Relaxed structures from a DFT study of interstitial Co in BN (P63/mmc)

They can include metastable forms and reference structures, such as a clean host or a free molecule. Learned potentials proposed many of the starting structures, and made any amorphous part.

A periodic cell (B48CoN48, charge -3, net moment 2 μB), relaxed in HSE06 with forces of up to 0.16 eV/Å left:
97
Lattice="3.7508 -6.4965 6.5286 -7.5016 0 6.5286 -5.001 -8.662 0" pbc="T T T"
B -4.987 -7.268 1.545
N -4.992 -5.787 1.528
B -3.761 -9.351 1.595
B -3.749 -5.067 1.616
B -2.484 -7.211 1.735
N -2.482 -5.759 1.664
B -1.24 -5.036 1.668
N -3.759 -3.623 1.663
N -1.245 -3.597 1.715
B 0.007 -2.869 1.703
N -6.257 -7.948 1.823
N -3.701 -7.915 1.822
B -2.514 -2.898 1.767
N 0.002 -1.435 1.814
B -1.297 -0.751 1.798
N -2.553 -1.477 1.896
N -2.502 -11.55 4.845
B -5 -1.424 4.787
B -3.757 -12.28 4.89
N -5.01 -11.547 4.917
B -7.503 -10.106 4.908
B -5.001 -10.111 4.921
B -2.5 -10.115 4.891
N -8.742 -9.372 4.858
N -6.251 -9.383 4.941
N -3.75 -9.387 4.925
N -1.251 -9.387 4.905
B -8.745 -7.933 4.851
B -6.247 -7.944 4.925
B -3.75 -7.948 4.925
B -1.247 -7.943 4.939
N -7.494 -7.212 4.907
N -5 -7.218 4.934
N -2.501 -7.223 4.948
B -7.496 -5.77 4.902
B -4.998 -5.779 4.917
B -2.503 -5.785 4.934
B 0.004 -5.771 4.938
N -6.245 -5.052 4.908
N -3.751 -5.051 4.92
N -1.259 -5.053 4.931
N 1.236 -5.04 4.928
B -6.256 -3.601 4.908
B -3.757 -3.607 4.911
B -1.256 -3.617 4.926
N -5 -2.881 4.878
N -2.504 -2.884 4.924
N -0.006 -7.217 4.954
Co 3.174 -6.799 6.614
N -6.24 -12.271 8.104
N -3.742 -12.279 8.114
B -2.484 -11.565 8.088
B -7.488 -11.532 8.088
B -4.987 -11.547 8.104
N -9.989 -10.088 8.067
N -7.487 -10.095 8.101
N -4.991 -10.105 8.108
N -2.498 -10.115 8.11
B -8.741 -9.364 8.109
B -6.239 -9.364 8.112
B -3.744 -9.379 8.116
N -6.236 -7.927 8.125
N -3.744 -7.938 8.111
B -4.99 -7.201 8.125
B -2.5 -7.213 8.134
N -4.99 -5.761 8.111
N -2.493 -5.77 8.107
B -1.24 -5.052 8.134
B -6.236 -5.029 8.144
B -3.742 -5.035 8.111
N -6.24 -3.588 8.137
N -3.738 -3.595 8.077
B -4.988 -2.86 8.091
B -3.743 -13.727 8.213
B -1.252 -9.392 8.155
N -8.723 -7.925 8.172
N -1.26 -7.95 8.166
B -7.484 -7.198 8.159
N -7.484 -5.754 8.171
N 0.001 -5.784 8.21
B -0.015 -7.232 8.273
B -7.487 -14.421 11.216
N -8.725 -13.684 11.159
N -2.46 -7.2 11.188
N -6.232 -13.698 11.305
B -8.743 -12.274 11.272
N -7.492 -11.538 11.334
N -5.009 -7.217 11.315
B -6.244 -12.259 11.351
N -4.991 -11.543 11.411
B -7.492 -10.102 11.413
B -4.986 -10.093 11.447
N -6.248 -9.384 11.459
N -3.741 -9.388 11.469
B -6.24 -7.929 11.453
B -4.963 -5.763 11.547
B -3.727 -7.896 11.562

A periodic cell (B48CoN48, charge -3), relaxed in HSE06 with forces of up to 0.18 eV/Å left:
97
Lattice="3.7508 -6.4965 6.5286 -7.5016 0 6.5286 -5.001 -8.662 0" pbc="T T T"
B -3.82 -9.287 1.47
B -4.959 -7.336 1.458
N -4.987 -5.806 1.46
B -3.757 -5.079 1.593
N -3.761 -3.627 1.65
N -2.481 -5.758 1.681
B -1.244 -5.039 1.675
N -1.25 -3.601 1.728
B 0.002 -2.863 1.73
B -2.488 -7.212 1.816
B -2.518 -2.901 1.762
N -6.269 -7.95 1.909
N -2.554 -1.478 1.901
N -0.01 -1.448 1.897
B -1.294 -0.748 1.885
N -3.681 -7.901 1.988
B -5.009 -1.424 4.721
N -2.5 -11.549 4.844
N -8.743 -9.377 4.813
B -8.753 -7.935 4.819
N -5.003 -2.883 4.846
B -3.75 -12.287 4.927
N -5.008 -11.552 4.933
B -7.506 -10.104 4.879
B -5.004 -10.111 4.914
B -2.502 -10.114 4.892
N -6.254 -9.385 4.933
N -3.756 -9.389 4.931
N -1.253 -9.383 4.902
B -6.253 -7.941 4.91
B -3.753 -7.946 4.905
N -7.501 -7.217 4.899
N -5.004 -7.222 4.929
B -7.502 -5.773 4.894
B -5.008 -5.78 4.897
B -2.502 -5.777 4.944
N -6.252 -5.053 4.899
N -3.758 -5.056 4.908
B -6.265 -3.598 4.91
B -3.765 -3.608 4.888
B -1.256 -3.611 4.931
N -2.509 -2.888 4.906
B -1.25 -7.936 4.951
N -2.506 -7.217 4.972
N -0.01 -7.214 4.975
B 0.02 -5.766 4.985
N -1.253 -5.052 4.953
N 1.256 -5.044 5.007
Co 3.232 -6.798 6.702
N -10.009 -10.069 7.974
B -4.999 -2.836 8.044
N -6.238 -12.264 8.115
N -3.739 -12.28 8.13
B -2.467 -11.579 8.068
B -7.49 -11.534 8.085
B -4.978 -11.55 8.119
N -7.491 -10.092 8.088
N -4.989 -10.1 8.121
N -2.493 -10.119 8.108
B -8.76 -9.366 8.079
B -6.24 -9.371 8.115
B -3.735 -9.383 8.13
B -1.249 -9.393 8.143
N -6.229 -7.927 8.116
N -3.741 -7.937 8.118
B -4.983 -7.201 8.128
B -2.496 -7.212 8.14
N -4.986 -5.756 8.106
N -2.492 -5.764 8.104
B -1.238 -5.05 8.148
B -6.237 -5.027 8.137
B -3.739 -5.029 8.118
N -6.242 -3.587 8.122
N -3.743 -3.583 8.059
N -8.72 -7.925 8.184
N -1.257 -7.947 8.153
B -7.485 -7.206 8.162
N -7.483 -5.758 8.181
N -0.003 -5.782 8.232
B -3.736 -13.732 8.262
B -0.012 -7.231 8.274
B -7.493 -14.425 11.141
N -8.727 -13.682 11.071
N -2.462 -7.204 11.089
B -8.741 -12.28 11.229
N -6.236 -13.701 11.251
B -6.245 -12.263 11.327
N -7.491 -11.538 11.302
N -5.023 -7.228 11.338
N -4.993 -11.543 11.408
B -7.493 -10.103 11.406
B -4.982 -10.088 11.465
N -6.252 -9.389 11.461
N -3.74 -9.379 11.514
B -6.238 -7.93 11.455
B -3.712 -7.863 11.629
B -4.911 -5.774 11.637

A periodic cell (B48CoN48, charge +2, net moment 3 μB), relaxed in HSE06:
97
Lattice="3.7508 -6.4965 6.5286 -7.5016 0 6.5286 -5.001 -8.662 0" pbc="T T T"
N -2.5 -5.775 1.649
B -1.244 -5.055 1.629
N -1.249 -3.608 1.644
N -6.244 -7.943 1.688
N -3.758 -7.944 1.687
B -2.476 -7.206 1.656
N -5.001 -5.766 1.749
B -3.744 -5.045 1.691
N -3.75 -3.609 1.667
B -2.504 -2.895 1.686
B 0.001 -2.911 1.652
N -2.508 -1.447 1.739
N 0 -1.434 1.695
B -3.718 -9.403 1.808
B -5.001 -7.179 1.822
B -1.282 -0.74 1.803
B -8.742 -7.939 4.849
B -0.014 -5.773 4.85
N 1.241 -5.047 4.786
B -6.245 -3.619 4.843
B -3.759 -12.26 4.855
N -5.002 -11.546 4.889
N -2.502 -11.549 4.891
B -7.499 -10.109 4.906
B -5.003 -10.103 4.914
B -2.502 -10.1 4.914
N -8.753 -9.382 4.886
N -6.252 -9.382 4.901
N -3.752 -9.383 4.906
N -1.252 -9.382 4.919
B -6.25 -7.939 4.907
B -3.75 -7.938 4.92
B -1.257 -7.94 4.909
N -7.501 -7.217 4.878
N -5.001 -7.218 4.902
N -2.501 -7.217 4.911
N -0.001 -7.217 4.883
B -7.501 -5.774 4.87
B -5 -5.774 4.906
B -2.504 -5.774 4.909
N -6.252 -5.053 4.881
N -3.752 -5.052 4.912
N -1.253 -5.052 4.889
B -3.746 -3.612 4.906
B -1.252 -3.609 4.899
N -5.002 -2.886 4.883
N -2.5 -2.887 4.911
B -4.979 -1.456 4.873
Co 3.75 -6.495 6.527
N -6.253 -12.27 8.143
B -5.007 -11.545 8.147
N -5.001 -10.105 8.142
B -6.249 -9.383 8.144
B -3.753 -9.382 8.148
N -6.252 -7.939 8.143
B -7.496 -7.216 8.145
B -5.002 -7.218 8.133
B -2.503 -7.217 8.146
N -7.501 -5.774 8.135
N -5.001 -5.774 8.147
B -6.25 -5.056 8.14
B -3.75 -5.053 8.14
B -1.254 -5.047 8.147
B -3.773 -13.7 8.181
N -3.751 -12.27 8.171
B -7.501 -11.547 8.155
B -2.508 -11.538 8.21
N -7.5 -10.104 8.165
N -2.501 -10.104 8.173
B -8.739 -9.383 8.204
B -1.251 -9.383 8.183
N -8.752 -7.94 8.171
N -3.752 -7.939 8.152
N -1.252 -7.939 8.176
B -0.011 -7.217 8.204
N -2.5 -5.774 8.153
N 0 -5.774 8.168
N -6.251 -3.607 8.162
N -3.751 -3.61 8.164
B -4.994 -2.896 8.199
N -9.994 -10.109 8.268
B -3.752 -7.977 11.232
B -5.035 -5.753 11.246
B -7.471 -14.416 11.25
N -6.245 -13.709 11.315
N -3.752 -9.39 11.304
N -8.753 -13.722 11.359
B -6.249 -12.262 11.368
B -8.754 -12.245 11.401
N -7.504 -11.548 11.409
N -5.003 -11.547 11.387
B -7.509 -10.102 11.425
B -5.009 -10.112 11.363
N -6.253 -9.382 11.404
B -6.276 -7.951 11.398
N -4.995 -7.212 11.367
N -2.509 -7.213 11.366

A periodic cell (B48CoN48, charge +3), relaxed in DD-RSH-CAM with forces of up to 0.14 eV/Å left:
97
Lattice="3.7508 -6.4965 6.5286 -7.5016 0 6.5286 -5.001 -8.662 0" pbc="T T T"
N -6.222 -7.955 1.493
N -3.779 -7.957 1.492
B -2.469 -7.202 1.529
B 0.002 -2.921 1.528
N 0 -1.409 1.492
N -2.501 -5.778 1.577
B -1.241 -5.057 1.587
B -3.74 -5.042 1.649
N -1.246 -3.606 1.579
B -2.503 -2.9 1.649
B -3.7 -9.413 1.696
B -5 -7.161 1.699
N -5.001 -5.761 1.697
N -3.748 -3.609 1.658
N -2.512 -1.449 1.701
B -1.299 -0.749 1.698
N -5 -7.22 4.85
N 1.238 -5.045 4.829
B -3.76 -12.254 4.88
N -5.002 -11.547 4.874
N -2.499 -11.549 4.941
B -7.495 -10.11 4.902
B -5.003 -10.105 4.881
B -2.504 -10.096 4.915
N -8.756 -9.384 4.934
N -6.251 -9.381 4.859
N -3.753 -9.383 4.865
N -1.251 -9.384 4.933
B -8.736 -7.943 4.87
B -6.25 -7.938 4.87
B -3.748 -7.938 4.88
B -1.26 -7.942 4.921
N -7.502 -7.217 4.856
N -2.5 -7.217 4.887
N 0.001 -7.218 4.946
B -7.499 -5.774 4.855
B -4.999 -5.777 4.875
B -2.505 -5.773 4.891
B -0.02 -5.774 4.882
N -6.25 -5.052 4.864
N -3.753 -5.053 4.889
N -1.253 -5.052 4.883
B -6.242 -3.622 4.874
B -3.743 -3.615 4.911
B -1.254 -3.608 4.885
N -5.003 -2.883 4.939
N -2.502 -2.885 4.902
B -4.97 -1.463 4.993
B -3.782 -13.695 8.061
N -3.749 -12.274 8.114
B -5.009 -11.543 8.143
N -8.756 -7.939 8.108
B -7.494 -7.216 8.133
N -7.501 -5.773 8.121
N 0.004 -5.772 8.12
B -6.25 -5.059 8.139
N -6.254 -3.605 8.113
N -6.252 -12.271 8.152
B -7.5 -11.547 8.168
B -2.511 -11.533 8.18
N -9.99 -10.112 8.224
N -7.498 -10.104 8.17
N -5.002 -10.106 8.165
N -2.503 -10.102 8.19
B -8.731 -9.382 8.171
B -6.248 -9.38 8.163
B -3.756 -9.382 8.179
B -1.253 -9.383 8.199
N -6.253 -7.937 8.167
N -3.75 -7.938 8.204
N -1.253 -7.94 8.199
B -5.001 -7.22 8.174
B -2.503 -7.215 8.184
B -0.019 -7.214 8.184
N -5.003 -5.776 8.188
N -2.502 -5.772 8.195
B -3.753 -5.054 8.172
B -1.257 -5.046 8.152
N -3.75 -3.611 8.18
B -4.992 -2.903 8.173
B -7.455 -14.408 11.355
N -6.242 -13.707 11.353
B -6.249 -12.256 11.404
N -5.004 -11.549 11.396
B -5.012 -10.116 11.405
N -3.753 -9.394 11.356
B -3.752 -7.994 11.354
B -5.052 -5.745 11.357
B -8.756 -12.235 11.525
N -7.507 -11.55 11.475
B -7.51 -10.099 11.466
N -6.251 -9.378 11.477
B -6.286 -7.955 11.525
N -8.753 -13.746 11.562
N -4.975 -7.201 11.561
N -2.529 -7.201 11.561
Co -3.751 -6.496 13.054

A periodic cell (B48CoN48, charge +3, net moment 2 μB), relaxed in DD-RSH-CAM with forces of up to 0.15 eV/Å left:
97
Lattice="3.7508 -6.4965 6.5286 -7.5016 0 6.5286 -5.001 -8.662 0" pbc="T T T"
B -1.245 -5.055 1.641
N -6.244 -7.945 1.707
N -3.761 -7.944 1.709
B -2.482 -7.206 1.67
N -2.499 -5.775 1.662
B -3.744 -5.046 1.704
N -3.749 -3.61 1.679
N -1.248 -3.61 1.661
B -2.502 -2.896 1.702
B -0.001 -2.907 1.67
N -0.002 -1.432 1.714
B -3.721 -9.401 1.834
B -5.003 -7.178 1.845
N -5.002 -5.765 1.763
N -2.509 -1.448 1.756
B -1.283 -0.74 1.838
B -3.754 -12.263 4.846
B -8.744 -7.941 4.834
B -0.009 -5.776 4.843
N 1.243 -5.048 4.777
B -6.245 -3.615 4.83
N -5.001 -11.549 4.885
N -2.5 -11.548 4.879
B -7.5 -10.108 4.896
B -5.004 -10.107 4.911
B -2.502 -10.102 4.907
N -8.753 -9.384 4.87
N -6.252 -9.381 4.896
N -3.755 -9.383 4.905
N -1.254 -9.381 4.911
B -6.254 -7.935 4.903
B -3.752 -7.939 4.921
B -1.257 -7.941 4.905
N -7.503 -7.216 4.868
N -5.002 -7.218 4.9
N -2.504 -7.215 4.912
N -0.001 -7.219 4.876
B -7.504 -5.772 4.86
B -5.004 -5.773 4.9
B -2.504 -5.771 4.907
N -6.252 -5.051 4.871
N -3.754 -5.053 4.905
N -1.251 -5.053 4.886
B -3.749 -3.612 4.895
B -1.252 -3.609 4.893
N -5 -2.885 4.868
N -2.501 -2.887 4.901
B -4.983 -1.454 4.854
Co 3.75 -6.496 6.527
N -4.999 -10.103 8.148
B -6.249 -9.386 8.147
N -6.249 -7.942 8.142
B -7.496 -7.216 8.149
B -5.001 -7.218 8.133
N -7.499 -5.775 8.143
N -4.998 -5.773 8.149
B -6.25 -5.055 8.146
B -3.749 -5.049 8.143
B -3.77 -13.702 8.199
N -6.252 -12.27 8.152
N -3.753 -12.271 8.186
B -7.501 -11.547 8.161
B -5.004 -11.544 8.159
B -2.507 -11.542 8.224
N -7.503 -10.104 8.167
N -2.5 -10.105 8.183
B -8.744 -9.38 8.21
B -3.749 -9.383 8.154
B -1.249 -9.385 8.194
N -8.752 -7.938 8.178
N -3.751 -7.938 8.153
N -1.25 -7.941 8.185
B -2.499 -7.221 8.151
B -0.009 -7.216 8.219
N -2.501 -5.776 8.158
N 0 -5.773 8.184
B -1.253 -5.049 8.158
N -6.253 -3.608 8.175
N -3.751 -3.607 8.169
B -4.999 -2.894 8.207
N -9.996 -10.108 8.277
B -7.469 -14.416 11.216
B -3.75 -7.979 11.209
B -5.032 -5.755 11.22
N -8.751 -13.725 11.339
N -6.243 -13.708 11.297
B -5.01 -10.111 11.349
N -3.751 -9.392 11.291
N -4.991 -7.213 11.345
N -2.51 -7.211 11.347
B -6.251 -12.26 11.352
B -8.752 -12.25 11.384
N -7.505 -11.547 11.393
N -5.004 -11.546 11.374
B -7.508 -10.102 11.413
N -6.254 -9.38 11.391
B -6.271 -7.95 11.384

A periodic cell (B48CoN48, charge +2, net moment 1 μB), relaxed in DD-RSH-CAM with forces of up to 0.15 eV/Å left:
97
Lattice="3.7508 -6.4965 6.5286 -7.5016 0 6.5286 -5.001 -8.662 0" pbc="T T T"
B -1.242 -5.053 1.628
N -1.248 -3.605 1.627
B 0.002 -2.91 1.612
N 0.001 -1.424 1.629
N -6.242 -7.943 1.679
N -3.756 -7.942 1.698
B -2.476 -7.203 1.667
N -5.001 -5.765 1.746
N -2.497 -5.772 1.655
B -3.743 -5.046 1.692
N -3.749 -3.61 1.665
B -2.504 -2.894 1.675
N -2.51 -1.446 1.73
B -3.711 -9.399 1.783
B -4.999 -7.178 1.802
B -1.287 -0.738 1.779
B -8.739 -7.94 4.847
B -0.017 -5.774 4.846
N 1.239 -5.047 4.794
B -6.244 -3.616 4.841
B -3.759 -12.26 4.864
N -2.501 -11.551 4.908
N -5.002 -11.545 4.886
B -7.498 -10.106 4.895
B -5.002 -10.102 4.905
B -2.5 -10.101 4.914
N -8.754 -9.383 4.879
N -6.251 -9.38 4.886
N -3.749 -9.383 4.897
N -1.252 -9.38 4.915
B -6.25 -7.937 4.895
B -3.751 -7.938 4.908
B -1.258 -7.938 4.901
N -7.5 -7.215 4.871
N -5 -7.216 4.888
N -2.503 -7.216 4.901
N -0.001 -7.218 4.873
B -7.501 -5.771 4.866
B -5 -5.772 4.894
B -2.502 -5.773 4.899
N -6.251 -5.051 4.874
N -3.751 -5.052 4.9
N -1.252 -5.049 4.882
B -3.744 -3.612 4.896
B -1.253 -3.606 4.891
N -5 -2.886 4.877
N -2.5 -2.883 4.899
B -4.98 -1.457 4.873
Co 3.75 -6.495 6.527
B -5.002 -7.218 8.146
N -7.501 -5.776 8.138
B -6.253 -5.056 8.14
B -3.752 -5.054 8.149
N -6.251 -3.605 8.146
B -3.773 -13.699 8.181
N -6.252 -12.273 8.155
N -3.753 -12.271 8.176
B -7.5 -11.55 8.163
B -5.008 -11.545 8.158
B -2.508 -11.54 8.213
N -7.5 -10.107 8.172
N -5.002 -10.105 8.153
N -2.502 -10.106 8.18
B -8.736 -9.382 8.208
B -6.25 -9.384 8.155
B -3.753 -9.384 8.16
B -1.252 -9.385 8.188
N -8.752 -7.939 8.181
N -6.25 -7.94 8.153
N -3.753 -7.94 8.166
N -1.253 -7.942 8.183
B -7.495 -7.219 8.153
B -2.503 -7.219 8.159
B -0.014 -7.216 8.206
N -5.003 -5.773 8.156
N -2.502 -5.776 8.168
N 0.001 -5.774 8.175
B -1.255 -5.05 8.159
N -3.751 -3.612 8.168
B -4.994 -2.896 8.19
N -9.992 -10.11 8.259
B -7.466 -14.418 11.275
N -6.243 -13.71 11.324
N -3.752 -9.392 11.308
B -3.754 -7.979 11.251
B -5.041 -5.758 11.27
N -8.754 -13.733 11.424
B -6.249 -12.262 11.379
B -8.755 -12.247 11.442
N -7.505 -11.552 11.427
N -5.004 -11.546 11.389
B -7.511 -10.103 11.425
B -5.01 -10.111 11.361
N -6.256 -9.384 11.399
B -6.277 -7.953 11.387
N -4.997 -7.215 11.356
N -2.511 -7.213 11.375

A periodic cell (B48CoN48, charge +1, net moment 2 μB), relaxed in DD-RSH-CAM:
97
Lattice="3.7508 -6.4965 6.5286 -7.5016 0 6.5286 -5.001 -8.662 0" pbc="T T T"
B -1.247 -5.054 1.643
N -6.25 -7.94 1.734
N -3.752 -7.941 1.736
B -2.486 -7.21 1.681
N -5.001 -5.766 1.718
N -2.499 -5.774 1.66
B -3.748 -5.048 1.681
N -3.75 -3.609 1.66
N -1.249 -3.609 1.659
B -2.502 -2.891 1.679
B 0.001 -2.902 1.677
N -2.508 -1.447 1.717
N 0.001 -1.441 1.735
B -3.728 -9.396 1.779
B -5.001 -7.193 1.78
B -1.272 -0.733 1.78
N 1.241 -5.047 4.811
B -4.989 -1.451 4.85
B -3.756 -12.264 4.861
N -5.003 -11.547 4.895
N -2.501 -11.548 4.878
B -7.5 -10.107 4.902
B -5.002 -10.104 4.914
B -2.502 -10.102 4.903
N -8.753 -9.384 4.878
N -6.252 -9.383 4.908
N -3.752 -9.382 4.911
N -1.251 -9.383 4.903
B -8.746 -7.94 4.858
B -6.251 -7.939 4.91
B -3.751 -7.938 4.918
B -1.255 -7.94 4.9
N -7.501 -7.217 4.887
N -5.001 -7.218 4.91
N -2.501 -7.217 4.909
N -0.002 -7.217 4.873
B -7.502 -5.774 4.879
B -5.001 -5.774 4.905
B -2.503 -5.774 4.907
B -0.009 -5.773 4.857
N -6.252 -5.052 4.887
N -3.752 -5.052 4.907
N -1.253 -5.052 4.892
B -6.249 -3.614 4.854
B -3.749 -3.611 4.899
B -1.252 -3.609 4.899
N -5.001 -2.886 4.875
N -2.501 -2.886 4.905
Co 3.75 -6.495 6.527
N -6.252 -12.27 8.148
N -5.001 -10.105 8.146
B -6.25 -9.382 8.147
B -3.752 -9.383 8.149
N -6.251 -7.939 8.144
N -3.751 -7.939 8.144
B -5.001 -7.218 8.135
B -2.502 -7.217 8.144
N -5.002 -5.774 8.143
N -2.501 -5.773 8.146
B -3.751 -5.053 8.14
B -3.764 -13.705 8.204
N -3.751 -12.27 8.179
B -7.501 -11.548 8.155
B -5.004 -11.546 8.155
B -2.504 -11.542 8.2
N -9.994 -10.11 8.242
N -7.5 -10.105 8.162
N -2.501 -10.103 8.167
B -8.743 -9.383 8.196
B -1.251 -9.383 8.175
N -8.751 -7.939 8.181
N -1.252 -7.939 8.167
B -7.498 -7.217 8.154
B -0.007 -7.217 8.196
N -7.501 -5.774 8.151
N 0 -5.773 8.176
B -6.251 -5.054 8.151
B -1.252 -5.049 8.152
N -6.252 -3.608 8.175
N -3.75 -3.61 8.159
B -4.997 -2.892 8.192
B -7.481 -14.423 11.274
N -8.753 -13.715 11.318
N -6.245 -13.709 11.337
N -3.752 -9.391 11.335
B -3.752 -7.964 11.273
N -5.001 -7.216 11.317
N -2.503 -7.216 11.319
B -5.025 -5.761 11.274
B -8.754 -12.255 11.376
B -6.25 -12.265 11.374
N -7.504 -11.547 11.395
N -5.002 -11.548 11.394
B -7.506 -10.103 11.411
B -5.006 -10.109 11.373
N -6.253 -9.382 11.393
B -6.267 -7.946 11.373

A periodic cell (B48CoN48, charge -2, net moment 1 μB), relaxed in DD-RSH-CAM with forces of up to 0.11 eV/Å left:
97
Lattice="3.7508 -6.4965 6.5286 -7.5016 0 6.5286 -5.001 -8.662 0" pbc="T T T"
Co -0.258 -0.411 0.018
B -3.769 -9.355 1.588
N -2.497 -5.76 1.741
B -3.75 -5.042 1.737
B -1.248 -5.043 1.701
N -3.755 -3.606 1.695
N -1.252 -3.609 1.74
B -1.261 -0.734 1.735
B -2.506 -7.206 1.79
N -5 -5.751 1.787
B -2.507 -2.881 1.754
B 0.007 -2.883 1.787
N -2.534 -1.458 1.823
N -6.243 -7.911 1.928
N -3.736 -7.899 1.933
B -4.99 -7.195 1.907
N 0.006 -1.474 1.931
N -8.749 -9.371 4.841
B -8.747 -7.929 4.836
N -0.011 -7.209 4.836
B -6.259 -3.611 4.802
N -5.005 -2.876 4.829
B -5.008 -1.422 4.753
B -3.755 -12.274 4.888
N -5.008 -11.541 4.93
N -2.498 -11.546 4.867
B -7.504 -10.093 4.894
B -5 -10.1 4.918
B -2.499 -10.107 4.89
N -6.251 -9.377 4.938
N -3.748 -9.378 4.939
N -1.25 -9.379 4.871
B -6.249 -7.936 4.925
B -3.747 -7.937 4.934
B -1.247 -7.932 4.889
N -7.496 -7.213 4.905
N -4.998 -7.216 4.949
N -2.5 -7.21 4.94
B -7.498 -5.772 4.871
B -4.999 -5.774 4.921
B -2.502 -5.766 4.928
B 0.005 -5.76 4.874
N -6.245 -5.057 4.877
N -3.753 -5.042 4.924
N -1.257 -5.042 4.916
N 1.236 -5.037 4.877
B -3.761 -3.595 4.895
B -1.255 -3.6 4.924
N -2.506 -2.876 4.917
N -6.241 -12.272 8.134
B -7.494 -11.548 8.127
N -7.493 -10.105 8.13
N -4.998 -10.103 8.126
B -6.249 -9.379 8.121
B -3.75 -9.377 8.137
N -6.252 -7.937 8.11
N -3.751 -7.937 8.11
B -5 -7.214 8.133
B -2.501 -7.217 8.137
N -4.995 -5.772 8.117
N -2.492 -5.773 8.119
B -3.744 -5.05 8.131
N -3.739 -3.608 8.124
N -3.744 -12.262 8.22
B -4.993 -11.546 8.155
B -2.495 -11.537 8.228
N -9.985 -10.105 8.165
N -2.502 -10.097 8.159
B -8.756 -9.386 8.165
B -1.25 -9.38 8.18
N -8.751 -7.934 8.195
N -1.256 -7.94 8.159
B -7.505 -7.215 8.157
B -0.001 -7.229 8.242
N -7.497 -5.77 8.178
N 0.012 -5.776 8.213
B -1.235 -5.057 8.151
B -6.243 -5.045 8.165
N -6.24 -3.61 8.195
B -4.992 -2.872 8.163
B -3.732 -13.709 8.293
N -5.036 -7.23 11.09
N -2.478 -7.198 11.118
B -7.485 -14.42 11.178
N -8.726 -13.69 11.174
N -3.748 -9.419 11.235
B -6.254 -7.932 11.233
N -6.233 -13.7 11.282
B -8.742 -12.274 11.29
B -6.246 -12.264 11.323
N -7.494 -11.54 11.325
B -7.494 -10.099 11.349
B -4.993 -10.108 11.292
N -6.251 -9.386 11.296
B -3.758 -7.949 11.337
N -4.996 -11.552 11.354
B -4.982 -5.788 11.467

A periodic cell (B48CoN48, charge -3), relaxed in DD-RSH-CAM with forces of up to 0.14 eV/Å left:
97
Lattice="3.7508 -6.4965 6.5286 -7.5016 0 6.5286 -5.001 -8.662 0" pbc="T T T"
B -3.819 -9.292 1.473
B -4.962 -7.326 1.476
N -4.986 -5.803 1.493
B -3.756 -5.077 1.61
N -2.48 -5.76 1.69
B -1.244 -5.041 1.68
N -3.757 -3.626 1.656
N -1.25 -3.602 1.726
B 0 -2.863 1.731
B -2.493 -7.215 1.813
B -2.516 -2.899 1.758
N -6.268 -7.958 1.892
N -2.551 -1.476 1.891
N -0.018 -1.444 1.888
B -1.298 -0.751 1.917
N -3.688 -7.905 1.983
B -5.01 -1.419 4.719
N -8.74 -9.375 4.802
B -8.75 -7.933 4.808
N -5.005 -2.882 4.849
B -3.751 -12.29 4.924
N -5.01 -11.55 4.926
N -2.5 -11.552 4.851
B -7.508 -10.103 4.877
B -5.004 -10.11 4.912
B -2.502 -10.118 4.888
N -6.255 -9.385 4.923
N -3.755 -9.39 4.926
N -1.254 -9.385 4.899
B -6.252 -7.941 4.903
B -3.753 -7.946 4.901
B -1.25 -7.938 4.94
N -7.497 -7.216 4.883
N -5.004 -7.222 4.922
B -7.502 -5.772 4.882
B -5.007 -5.78 4.896
B -2.507 -5.777 4.939
N -6.251 -5.057 4.892
N -3.759 -5.053 4.91
N -1.259 -5.052 4.945
B -6.269 -3.599 4.906
B -3.769 -3.603 4.888
B -1.257 -3.611 4.925
N -2.508 -2.888 4.901
N -2.507 -7.218 4.965
N -0.013 -7.214 4.957
B 0.018 -5.764 4.973
N 1.249 -5.042 5.006
Co 3.212 -6.81 6.73
N -10.007 -10.071 7.997
N -6.238 -12.263 8.115
N -3.737 -12.28 8.136
B -4.978 -11.551 8.122
B -2.467 -11.575 8.085
B -7.49 -11.533 8.089
N -7.488 -10.09 8.093
N -4.985 -10.102 8.12
N -2.492 -10.116 8.117
B -8.759 -9.368 8.092
B -6.236 -9.372 8.118
B -3.733 -9.38 8.132
B -1.247 -9.391 8.148
N -6.23 -7.928 8.117
N -3.742 -7.934 8.12
B -4.984 -7.202 8.133
B -2.495 -7.213 8.147
N -4.986 -5.756 8.113
N -2.49 -5.764 8.11
B -1.238 -5.051 8.146
B -6.236 -5.026 8.147
B -3.738 -5.03 8.124
N -6.242 -3.584 8.136
N -3.741 -3.584 8.069
B -4.997 -2.838 8.062
N -8.722 -7.925 8.187
N -1.256 -7.946 8.155
B -7.486 -7.206 8.164
N -7.482 -5.758 8.181
N -0.001 -5.782 8.224
B -3.737 -13.732 8.252
B -0.012 -7.231 8.265
B -7.489 -14.425 11.135
N -8.718 -13.681 11.07
N -2.455 -7.2 11.082
N -6.231 -13.699 11.243
B -8.738 -12.286 11.232
B -6.244 -12.263 11.319
N -7.49 -11.538 11.3
N -5.025 -7.229 11.339
N -4.993 -11.544 11.393
B -7.491 -10.103 11.396
N -6.251 -9.388 11.442
B -6.237 -7.928 11.43
B -4.979 -10.088 11.45
N -3.74 -9.384 11.507
B -3.71 -7.857 11.649
B -4.907 -5.778 11.654
